Calculated properties

crystal	symmetry	case	functional	remark	result	expt.
RuIrCuNi intermetallic	P4mm	-	SevenNet-l3i5 (machine-learned potential)	-	bulk modulus 242 GPa	-
LiNi	Pm-3m	-	PBE	-	atomic volume 11.2 Å3/atom	-
Sn2Si3C4Ge	R3m	(0001) plane strained biaxially by +1%	PBEsol	-	atomic volume 14.6 Å3/atom	-
Cd4Zn3Se7	Imm2	-	Stillinger-Weber (force field)	-	bulk modulus 61 GPa	-
CrVS4	P-6m2	+6.75% shear strain between [11-20] and [0001]	r²SCAN	-	net magnetization 0.15 μ_B/atom	-
Ag2Bi2SO3	Imm2	-	PBE+D3(BJ)	-	effective mass of electrons 0.30 m₀	-
TlVCSn	P3m1	-	PBE	-	crystallographic density D_x 7.707 g cm⁻³; mean nearest-neighbour (NN) spacing 2.178 Å; unit-cell edge length a 3.459 Å; lattice constant c 8.028 Å; average distance from the Tl site to its 3 nearest neighbors 2.347 Å	-
CsCl-type CsAu	Pm-3m	+1.2% uniaxial strain along [001]	r²SCAN+D3(BJ)	-	computed lowest direct bandgap 1.751 eV	-
SnPtS2Se2	Pm	-	MACE-MPA-0+D3(BJ) (machine-learned potential)	-	bulk modulus 41 GPa	-
Sn4GeS3Te2	R3m	-	PBE	-	atomic volume 27.2 Å3/atom	-
BaSrTi2O6 (barium strontium titanium oxide)	P4mm	(001) plane strained biaxially by +3%	PBEsol	-	unit-cell edge length a 4.047 Å; lattice constant c 7.740 Å; crystallographic density D_x 5.459 g cm⁻³; mean nearest-neighbour (NN) spacing 2.125 Å; longest Sr bond length in the first coordination shell 2.862 Å; strain perpendicular to the (001) plane -2.576 %	-
2H-PbI2	P-3m1	(0001) plane strained biaxially by -3.6%	PBEsol+D3(BJ)	-	directionally averaged hole effective mass (harmonic mean) 0.376 m₀; strain energy 9.599 meV per atom; average in-plane normal stress (+ tensile, − compressive) -1.166 GPa	-
Y2GeSiO7	Pm	+2% biaxial strain in the (001) plane	PBEsol	-	computed energy band gap 4.01 eV	-
YNi2Al3 intermetallic	P6/mmm	(11-20) plane strained biaxially by -4.5%, remaining dimensions unchanged	PBEsol	-	strain energy 66.69 meV per atom; average in-plane normal stress (+ tensile, − compressive) -16.87 GPa	-
MgHfTiO5	Amm2	-3% biaxial strain in the (100) plane	SevenNet-0 (machine-learned potential)	-	strain energy 23.43 meV per atom; average in-plane normal stress (+ tensile, − compressive) -10.25 GPa	-
WPt intermetallic	Cmmm	in the unit cell of WAl	PBEsol	-	mean nearest-neighbour (NN) spacing 2.685 Å; average distance from the Pt site to its 14 nearest neighbors 2.876 Å	-
LiCdF3 (lithium cadmium fluoride)	Pm-3m	-	PBEsol	-	bulk modulus 64 GPa	-
Pt4BC	I4/mmm	-	TPSS	-	DOS near E_F (about ±0.2 eV) 0.316 states/eV per atom	-
MoP	P-6m2	-	PET-OMat-S (machine-learned potential)	without LO-TO splitting	highest optical phonon frequency at Γ 402 cm-1	highest zone-centre phonon = 409 cm⁻¹ (single crystal, Raman at room temperature)
Mo4AlSe8 (molybdenum aluminum selenide)	F-43m	-	PW91	doubtful	DOS near E_F (about ±0.4 eV) 0.381 states/eV per atom	-
EuAs2P8	Cmc21	-	PBE+U	-	unit-cell edge length a 6.613 Å; lattice parameter b 12.69 Å; lattice constant c 12.23 Å	-
Au3Ge	Fm-3m	at 15 GPa	r²SCAN	-	atomic volume 16.3 Å3/atom	-
ω-Nb	-	-	PBEsol	-	frequency of the lowest Γ-point optical mode (negative values denote imaginary frequencies) -173.8 cm-1	-
MnFe intermetallic	P4/nmm	(001) plane strained biaxially by +1.5%	PBEsol	-	atomic volume 11.0 Å3/atom	-